[PET-MAD-S 1.6+D3(BJ) (machine-learned potential)] BSi2P in I-42d: bulk modulus = 129 GPa
[rVV10] MnFeTe2 in P-4m2, tetragonal: calculated band gap = 0.0 eV
[r²SCAN+D3(BJ)] β-As2Te3 in R-3m, -3% uniaxial strain along [0001] (remark: without LO-TO splitting): highest Γ-point phonon frequency = 203 cm-1; vs lab value: unstrained As2Te3 (R-3m): highest zone-centre phonon 198.3 cm⁻¹ (powder, 295 K, Raman scattering)
[PET-OMat-S (machine-learned potential)] B2AsN in P-4m2, tetragonal, at 8 GPa: lowest q = 0 optical phonon frequency ν_opt (minus sign if imaginary) = 296.6 cm-1